DFT results

With LAK, we obtain for Cr2SiO4 (chromium(II) orthosilicate) [#70] a cell length a of 5.724 Å, a lattice constant b of 9.814 Å and a c of 11.193 Å. Measurements on Cr2SiO4 (Fddd) find a = 5.701, b = 9.585, c = 11.165 Å (diffraction, on the paper's own axes).

With AM05, we obtain for Cs2AgVS4 [#70] a cell length a of 5.746 Å, a lattice constant b of 14.240 Å and a c of 24.613 Å. Measurements on it find a = 5.846, b = 13.943, c = 24.241 Å (diffraction, on the paper's own axes).

Calculations on Rb2AgVS4 [#70] with DFT-PBE yield a cell length a of 5.834 Å, a lattice constant b of 13.752 Å and a c of 23.774 Å. In the lab, it shows a = 5.82, b = 13.359, c = 23.184 Å (diffraction, on the paper's own axes).

Calculations on Zr5Pb3 [P63/mcm] with revPBE+D3 yield a cell length a of 8.521 Å and a c of 5.761 Å. Experimentally, it has a = 8.53 Å (Mn5Si3 type).

With revPBE, we obtain for YCu2 [Imma] a cell length a of 4.314 Å, a lattice constant b of 6.936 Å and a c of 7.439 Å. Experimentally, it has a = 4.308, b = 6.891, c = 7.303 Å (diffraction, on the paper's own axes).

Calculations on Ca4LaO(BO3)3 (LaCOB) [#8] with rev-vdW-DF2 yield a cell length a of 8.142 Å, a lattice constant b of 16.076 Å, a c of 3.621 Å and a β of 101.33 degrees. Measurements on it find a = 8.166, b = 16.076, c = 3.631 Å (295 K, powder XRD, on the paper's own axes).

Calculations on CdIn2S4 [Fd-3m] with revPBE+D3 yield a cell length a of 10.851 Å. In experiments on it, a = 10.797 Å.

Calculations on η-TiNi3 with DFT-PBEsol yield a cell length a of 5.033 Å and a c of 8.211 Å. Experiment gives it a = 5.103, c = 8.272 Å (D0_24).

With HSE06+D3, we obtain for Be2(BO3)(OH) [#61] a cell length a of 4.407 Å, a lattice constant b of 9.691 Å and a c of 12.031 Å. In the lab, it shows a = 4.43, b = 9.776, c = 12.194 Å (diffraction, on the paper's own axes).

With revPBE, we obtain for MgGa2S4 (magnesium thiogallate) [#15] a cell length a of 13.273 Å, a lattice constant b of 23.061 Å, a c of 6.521 Å and a β of 108.02 degrees.

Calculations on BaCrO4 [Pnma] with SCAN yield a cell length a of 9.086 Å, a lattice constant b of 5.511 Å and a c of 7.320 Å. Experimentally, BaCrO4 (Pnma) has a = 9.117, b = 5.526, c = 7.335 Å (powder X-ray diffraction at ambient conditions, on the paper's own axes).

Calculations on orthorhombic silver(I) sulfate [#70] with r2SCAN+rVV10 yield a cell length a of 5.522 Å, a lattice constant b of 10.814 Å and a c of 12.546 Å. As measured, it has a = 5.82 Å (oF56, on the paper's own axes).

Calculations on Gd2CuO4 (gadolinium cuprate) [#139] with DFT-PBE yield a cell length a of 3.908 Å and a c of 11.979 Å. As measured, Gd2CuO4 (I4/mmm) has a = 3.892, c = 11.878 Å (diffraction).

With r2SCAN+rVV10, we obtain for GdCd4O(BO3)3 [Cm] a cell length a of 7.906 Å, a lattice constant b of 15.638 Å, a c of 3.515 Å and a β of 99.96 degrees.

With B3LYP, we obtain for delta-NaAsSe2 a cell length a of 6.005 Å, a lattice constant b of 25.510 Å and a c of 12.308 Å. When it is measured, a = 5.83, b = 24.27, c = 11.82 Å (diffraction, on the paper's own axes).

Calculations on Cr3Si-type Mo3Al with revPBE yield a cell length a of 4.984 Å. In the lab, it shows a = 4.95 Å (A15).

Calculations on Pb2NbO2(SeO3)2Cl [#4] with DFT (LDA) yield a cell length a of 8.310 Å, a lattice constant b of 5.345 Å, a c of 10.514 Å and a β of 111.27 degrees.

Calculations on rutile lead(IV) oxide with optB88-vdW yield a cell length a of 5.045 Å and a c of 3.463 Å. Measurements on PbO2 (P42/mnm) find a = 4.946, c = 3.379 Å (rutile).

With revPBE+D3, we obtain for anduoite (ruthenium diarsenide) a cell length a of 5.413 Å, a lattice constant b of 6.152 Å and a c of 2.942 Å. Experiment gives it a = 5.428, b = 6.183, c = 2.969 Å (diffraction, on the paper's own axes).

With MS2, we obtain for stannite CZGSe a cell length a of 5.556 Å and a c of 11.139 Å. When it is measured, a = 5.62, c = 11.06 Å (stannite).

Calculations on Li2PbGeS4 [#121] with vdW-DF2 yield a cell length a of 6.571 Å and a c of 8.518 Å. Experimentally, it has a = 6.522, c = 7.76 Å (tetragonal, 173 K).

Calculations on SrCd2Sb2 [#164] with vdW-DF3-opt2 yield a cell length a of 4.741 Å and a c of 7.769 Å. Measurements on it find a = 4.709, c = 7.822 Å (diffraction).

With optB88-vdW, we obtain for LaIn3 [#221] a cell length a of 4.787 Å. In the lab, it shows a = 4.732 Å.

Calculations on NiTa2O6 [P42/mnm] with DFT-PBEsol yield a cell length a of 4.727 Å and a c of 8.998 Å. In experiments on it, a = 4.722, c = 9.15 Å (tri-rutile, powder, diffraction).

Calculations on PbVO3Cl [#62] with BLYP (remark: it relaxed far from the starting structure) yield a cell length a of 11.356 Å, a lattice constant b of 5.357 Å and a c of 8.143 Å. When PbVO3Cl (Pnma) is measured, a = 10.03, b = 5.273, c = 7.173 Å (295 K, powder X-ray diffraction, on the paper's own axes).

Calculations on B2 HfRu with revPBE+D3 yield a cell length a of 3.209 Å. In the lab, it shows a = 3.225 Å (diffraction).

With vdW-DF-cx, we obtain for type-II clathrate Na3Si17 a cell length a of 14.737 Å. Measurements on it find a = 14.717 Å (single crystal, X-ray diffraction from).

Calculations on MoBr3 [Pmmn] with optB86b-vdW yield a cell length a of 6.021 Å, a lattice constant b of 11.397 Å and a c of 6.589 Å. Experiment gives it a = 6.077, b = 11.442, c = 6.605 Å (X-ray diffraction, on the paper's own axes).

Calculations on CsSmCdSe3 [#63] with DFT (r2SCAN) yield a cell length a of 4.340 Å, a lattice constant b of 16.106 Å and a c of 11.320 Å. Experimentally, it has a = 4.3, b = 15.779, c = 11.201 Å (153 K, diffraction, on the paper's own axes).

Calculations on CeRh3 [#221] with optB88-vdW yield a cell length a of 4.064 Å. Experiment gives it a = 4.015 Å (polycrystal, powder X-ray diffraction).

Calculations on chalcopyrite cadmium silicon phosphide with DFT (r2SCAN) yield a cell length a of 5.694 Å and a c of 10.482 Å. As measured, CdSiP2 (I-42d) has a = 5.678, c = 10.423 Å (tetragonal).

Calculations on KEuGeS4 [#4] with vdW-DF2 yield a cell length a of 6.885 Å, a lattice constant b of 6.917 Å, a c of 8.688 Å and a β of 107.53 degrees.